Simulation summary

According to PBEsol, ordered Si0.625Ge0.375 [P-43m, No. 215] (biaxially strained by -3% in the (110) plane) has an energy difference ΔE with respect to the unstrained lattice of 23.03 meV atom⁻¹ and an average in-plane stress (σxx + σyy)/2 (tensile > 0) of -5.747 GPa.

At the SevenNet-0 (machine-learned potential) level, Sr2PdCdO4 [P4/mmm, No. 123] shows a lowest q = 0 optical phonon frequency ν_opt (minus sign if imaginary) of -93.06 cm^-1.

At the PBE level, ordered Sn0.5Ge0.5Se0.25Te0.75 [Cm, No. 8] (under uniaxial strain of +0.8% in the [001] direction) (remark: doubtful) shows a hole effective mass (harmonic mean over directions) of 0.288 m₀.

At the PBE level, Ru4Pb3Si [R3, No. 146] shows a volume per atom of 18 Å3/atom.

According to PBE, Ta2Cr3CN4 [Amm2] has a net magnetization of 0.1 μB/atom.

According to PET-OMat-S (machine-learned potential), GaP (remark: without LO-TO splitting) has a highest Γ-point phonon frequency of 346 cm^-1. In the lab, it shows a highest zone-centre phonon of 367 cm⁻¹ (zinc blende, Raman spectroscopy).

According to MACE-MPA-0 (machine-learned potential), Sr2RuSnO6 [I4/m, No. 87] (biaxially strained by -0.8% in the (001) plane) has a volume per atom of 13 Å3/atom.

At the SevenNet-l3i5 (machine-learned potential) level, Tl3AsO3 [R3m, No. 160] shows a volume per atom of 23 Å3/atom.